Simulation summary

Ga4AsP3 (P-43m), neutral O interstitial, 32-atom cell, from the pure elements | GGA-PBE | ΔEf: -1.28 eV
ordered GeSe0.75S0.25, nanosheet | GGA-PBE | mean distance to the closest neighbouring atom: 2.492 angstrom | vertical distance between the top and bottom atoms: 2.594 angstrom | unit cell dimension a: 7.850 angstrom | b-axis length: 8.534 angstrom | average distance from Se to its 3 nearest neighbors: 2.622 angstrom | average distance from S to its 3 nearest neighbors: 2.473 angstrom
NbW2S4Se2 (Cm), sheet, 1 layer | r2SCAN+rVV10 (remark: doubtful: it includes the strain energy of another functional's geometry) | E_form: -0.89 eV per atom
trigonal ZrWC (zirconium tungsten carbide) (P3m1), (11-20) face, 7.9 Å thick layer | r²SCAN | work function: 3.29 eV
monoclinic ordered PdTe0.5Se1.5 (P2_1) | PET-OMat-S (machine-learned potential) | lowest optical phonon frequency at Γ (imaginary shown as negative): 51.29 cm⁻¹
trigonal Cd2PI (P3m1), (11-20) face, 8.7 Å thick layer | r²SCAN | electron affinity (EA): 3.77 eV
hexagonal La2O3 (P-3m1), (0001) face, 6.0 Å thick layer | HSE06@PBE | computed lowest direct bandgap: 5.521 eV [expt.: La2O3 (C-form, Ia-3): optical gap = 5.6 eV (film, onset of strong absorption, UV absorption edge)]
trigonal YLuO3 (yttrium lutetium oxide) (P3m1) | PBE0@PBE | computed E_gap: 6.68 eV
monoclinic Hf2TiSiO8 (Pm) | GGA-PBEsol | average distance from Ti to its 7 nearest neighbors: 2.174 angstrom | average distance from Si to its 7 nearest neighbors: 2.092 angstrom
θ-Al2O3 (C2/m), (001) surface, 5.4 Å film | GGA-PBEsol | electron affinity (EA): 3.51 eV [expt.: Al2O3 (phase not stated): electron affinity = 1.92 eV]
monoclinic ordered In0.25Ga0.75N (Pm), neutral Ga vacancy (V_Ga) (site 3 of 3), 32-atom host supercell, chemical potentials taken from the elemental phases | MACE-MPA-0 (machine-learned potential) | ΔEf: 5.96 eV
hexagonal ordered Si0.5Sn0.5 (P6_3mc), (10-10) face, H-capped slab of thickness 3.7 Å | GGA-PBE | computed lowest direct bandgap: 1.466 eV
ZrTiNbN3 (P3m1), (11-20) surface, 9.3 Å film | MACE-MPA-0 (machine-learned potential) | surface energy: 2.07 J/m2
AlSb (F-43m) | PBE+D4 | volume per atom: 29.1 A^3/atom [expt.: volume = 28.86 Å³/atom (diffraction)]
PbF2 (Fm-3m), (111) surface, 6.9 Å film | GGA-PBE | VBM depth below vacuum: 6.63 eV
monoclinic ordered Ge0.375Si0.625 (Cm) | HSEsol | computed E_gap: 1.04 eV
cubic In4AsN3 (Pm-3m) | vdW-DF-C09 (remark: doubtful) | mean density of states in a window of roughly ±0.4 eV centred on EF: 0.246 states/eV per atom
tetragonal Al2AsPO8 (I-4) | MACE-MPA-0+D3(BJ) (machine-learned potential) | modulus of rigidity (Hill average): 19.61 GPa | VRH-averaged elastic modulus E: 43.99 GPa | second-order elastic constant C11: 37.60 GPa | second-order elastic constant C12: -0.33 GPa | second-order elastic constant C13: 14.39 GPa | second-order elastic constant C33: 52.49 GPa
orthorhombic CaMg2CdN2I2 (Cmm2) | HSE06@PBE | computed E_gap: 1.86 eV
Ti2AlC MAX phase (P63/mmc), (11-20) surface, 4.6 Å film | GGA-PBE | work function: 3.74 eV
orthorhombic InS | GGA-PBEsol | volume per atom: 22.9 A^3/atom [expt.: volume = 23.29 Å³/atom (diffraction)]
perovskite KNiF3 (Pm-3m) | GGA-PBEsol | unit cell dimension a: 3.976 angstrom [expt.: a = 4.013 Å (perovskite, cubic or pseudocubic cell)]
monoclinic ordered PbSn0.5Ge0.5Cl4 (P2/m) | GGA-PBEsol (remark: doubtful) | harmonic average of the effective mass of holes over crystal directions: 1.369 mₑ
ZrTaC2 (P4/mmm), Mn substituting for Ta, 1 in 8 | GGA-PBEsol | mean density of states in a window of roughly ±0.4 eV centred on EF: 0.303 states/eV per atom | spin polarization near EF: 10.12 % | net spin magnetic moment per cell: 2.747 μ_B | largest local spin magnetic moment μ_spin: 3.078 μ_B